{"formula": "Li4Mg2PbSn", "sg": "R-3m", "case": "-1.5% strain applied along the [0001] axis", "xc": "PBE", "lattice parameter a [Å]": 4.774, "lattice parameter c [Å]": 23.04, "theoretical density [g/cm³]": 4.408, "mean nearest-neighbor separation [Å]": 2.857, "minimum first-shell distance around Li [Å]": 2.846, "longest Li bond length in the first coordination shell [Å]": 2.925}
{"formula": "Rb2Na2Se3S3", "sg": "Cm", "xc": "PBE", "theoretical density [g/cm³]": 3.106, "mean nearest-neighbor separation [Å]": 2.635, "lattice parameter a [Å]": 11.34, "b [Å]": 7.322, "lattice parameter c [Å]": 7.085, "conventional-cell β [degrees]": 91.06}
{"formula": "LiInSn2O6", "sg": "Pmm2", "case": "under biaxial strain of -1.5% in the (001) plane, other dimensions fixed", "xc": "PBEsol", "mean nearest-neighbor separation [Å]": 1.987, "minimum first-shell distance around O [Å]": 1.901, "longest O bond length in the first coordination shell [Å]": 2.277}
{"formula": "SnGeSe2", "sg": "Pmn21", "case": "+3.6% biaxial strain parallel to (010)", "xc": "rev-vdW-DF2", "lattice parameter a [Å]": 4.182, "b [Å]": 11.11, "lattice parameter c [Å]": 4.606, "theoretical density [g/cm³]": 5.419, "mean nearest-neighbor separation [Å]": 2.677, "minimum first-shell distance around Se [Å]": 2.574}
{"formula": "EuPd2Sn2", "sg": "P4/nmm", "case": "-0.75% biaxial strain parallel to (100)", "xc": "PET-OMat-S (machine-learned potential)", "strain energy [meV atom⁻¹]": 0.790, "mean in-plane stress (negative in compression) [GPa]": -0.728}
{"formula": "Ba2HfZrO6", "sg": "P4/mmm", "case": "-1.5% uniaxial strain along [110], other dimensions held", "xc": "HSE06@PBE", "calculated band gap [eV]": 5.13}
{"formula": "Ge4SSe7", "sg": "C2", "case": "+1.5% biaxial strain parallel to (010)", "xc": "PET-OMat-S+D3(BJ) (machine-learned potential)", "remark": "doubtful: it relaxed to a cell whose proportions differ from the given one's by over 8%", "strain energy [meV atom⁻¹]": 1.946, "mean in-plane stress (negative in compression) [GPa]": 0.782}
{"formula": "HfVNbN3", "sg": "Imm2", "case": "16 GPa", "xc": "MACE-MPA-0 (machine-learned potential)", "cell volume per atom [A^3/atom]": 10.1}
{"formula": "CsMgF3", "sg": "Pm-3m", "xc": "PBEsol", "remark": "doubtful", "directional harmonic mean hole mass ⟨1/m_h*⟩⁻¹ [m_0]": 1.248}
{"formula": "Ba2MnFeO6", "sg": "P4/mmm", "case": "-2.4% strain applied along the [100] axis", "xc": "PBEsol", "calculated band gap [eV]": 0.00}
{"formula": "WSiC2", "sg": "P3m1", "xc": "SevenNet-0 (machine-learned potential)", "remark": "without LO-TO splitting", "top zone-centre optical mode [cm⁻¹]": 814}
{"formula": "HfO2", "sg": "P-3m1", "measured": "HfO2 (phase not stated): smallest direct gap 5.9 eV", "xc": "LDA", "calculated smallest valence-to-conduction band gap at the same k-point [eV]": 5.052}
{"formula": "RbPt2S3", "sg": "R-3m", "xc": "r2SCAN", "cell volume per atom [A^3/atom]": 24.5}
{"formula": "KTl2CrO3", "sg": "Pnma", "xc": "PBE+U", "maximum local spin moment [Bohr magnetons]": 2.910}
{"formula": "Cu2SiPAs", "sg": "P4mm", "xc": "LDA", "remark": "doubtful: it includes the strain energy of another functional's geometry", "heat of formation [eV/atom]": 0.21}
{"formula": "ZrO2", "sg": "P42/nmc", "measured": "Young's modulus 207 GPa (tetragonal, ceramic); ZrO2 (monoclinic, P21/c): shear modulus 97 GPa (polycrystal, extrapolated to zero porosity)", "xc": "r2SCAN", "arithmetic mean of the Voigt and Reuss shear moduli [GPa]": 74.68, "E_VRH [GPa]": 198.5, "second-order elastic constant C11 [GPa]": 380.1, "second-order elastic constant C12 [GPa]": 228.9, "second-order elastic constant C13 [GPa]": 67.12}
{"formula": "AgAuO", "sg": "P4/mmm", "case": "2.5 GPa", "xc": "r2SCAN", "calculated band gap [eV]": 0.00}
{"formula": "ZrSnSe4", "sg": "Imma", "case": "+2% biaxial strain in the (100) plane, other dimensions held", "xc": "PBE", "density of states within about 0.4 eV of the Fermi energy [states/eV per atom]": 0.309, "strain energy [meV atom⁻¹]": 4.359, "mean in-plane stress (negative in compression) [GPa]": 1.209}
{"formula": "BiScSTe2", "sg": "R3m", "xc": "PBE+D3(BJ)", "remark": "without LO-TO splitting", "top zone-centre optical mode [cm⁻¹]": 244}
{"formula": "ZrSiC2", "sg": "P3m1", "xc": "r2SCAN0", "calculated smallest valence-to-conduction band gap at the same k-point [eV]": 2.837}
{"formula": "SnGe2Si3N8", "sg": "C2", "case": "+1% biaxial strain parallel to (001)", "xc": "PBEsol", "remark": "doubtful", "directional harmonic mean hole mass ⟨1/m_h*⟩⁻¹ [m_0]": 1.387}
{"formula": "RuCuGa", "sg": "I4mm", "case": "on the lattice of RuCuAl", "xc": "PBEsol", "mean nearest-neighbor separation [Å]": 2.529, "Ga-site bond length averaged over the 8 nearest neighbours [Å]": 2.533}
{"formula": "Hf3TaTi2N6", "sg": "C2/m", "xc": "LDA", "density of states within about 0.4 eV of the Fermi energy [states/eV per atom]": 0.419}
{"formula": "TiWAl6", "sg": "P4/mmm", "xc": "PW91", "density of states within about 0.2 eV of the Fermi energy [states/eV per atom]": 0.350}
{"formula": "In2Ga2Se3Te", "sg": "P3m1", "xc": "MACE-MPA-0+D3(BJ) (machine-learned potential)", "arithmetic mean of the Voigt and Reuss shear moduli [GPa]": 15.95, "E_VRH [GPa]": 40.28, "second-order elastic constant C11 [GPa]": 63.01, "second-order elastic constant C12 [GPa]": 24.33, "second-order elastic constant C13 [GPa]": 11.92, "second-order elastic constant C33 [GPa]": 41.54}
{"formula": "Cs4V2S5", "sg": "Cm", "xc": "LDA", "remark": "doubtful", "density of states within about 0.4 eV of the Fermi energy [states/eV per atom]": 0.384, "spin polarisation near the Fermi level [%]": 85.30}
{"formula": "Hf3Ti2WN6", "sg": "Pm", "xc": "LDA", "remark": "doubtful: it includes the strain energy of another functional's geometry", "heat of formation [eV/atom]": -1.83}
{"formula": "InPO4", "sg": "Cmmm", "xc": "MACE-MPA-0 (machine-learned potential)", "minimum optical phonon frequency ω_min at the Γ point (imaginary modes negative) [cm⁻¹]": -36.41}
{"formula": "GeSi5N8", "sg": "Pm", "case": "+3% [010] uniaxial strain, lateral dimensions fixed", "xc": "GFN1-xTB (tight binding)", "effective mass of electrons [m_0]": 0.88}
{"formula": "Mn3VTaO9", "sg": "P21", "xc": "PBE+U", "lattice parameter a [Å]": 5.026, "b [Å]": 5.334, "lattice parameter c [Å]": 12.09, "conventional-cell β [degrees]": 99.20}
{"formula": "ErYZnCd", "sg": "F-43m", "xc": "PET-OMat-S (machine-learned potential)", "arithmetic mean of the Voigt and Reuss shear moduli [GPa]": 27.57, "E_VRH [GPa]": 71.02, "second-order elastic constant C11 [GPa]": 80.05, "second-order elastic constant C12 [GPa]": 43.67, "second-order elastic constant C44 [GPa]": 36.44, "Voigt-Reuss-Hill Poisson ratio ν_VRH": 0.288}
{"formula": "CdZnSSe", "sg": "Pmm2", "case": "1.5 GPa", "measured": "Cd0.5Zn0.5S0.5Se0.5 (wurtzite, P63mc): band gap 2.43 eV (film, 300 K, optical transmission)", "xc": "PBEsol", "calculated band gap [eV]": 0.96}